hexagonal CsMgCl₃, +1.5% strain along the [0001] axis, no transverse cell relaxation
functional: PBE
lowest Γ-point phonon frequency excluding acoustic modes (imaginary reported as negative): 25.54 1/cm
mean high-frequency relative permittivity: 2.603
orientationally averaged refractive index in the long-wavelength limit: 1.613
signed birefringence (nε − nω): 0.018

TiSiO₄ [No. 3], at p = 5 GPa
functional: rigid-ion Morse (force field)
atomic volume: 14.5 Å³/atom

LuTiSO6 [P312]
functional: MACE-MPA-0 (machine-learned potential)
remark: without LO-TO splitting
highest phonon wavenumber at q = 0 (without LO–TO splitting): 674 1/cm

L10 IrV
functional: PET-OMat-S (machine-learned potential)
atomic volume: 13.9 Å³/atom
experiment: volume 13.79 Å³/atom (diffraction)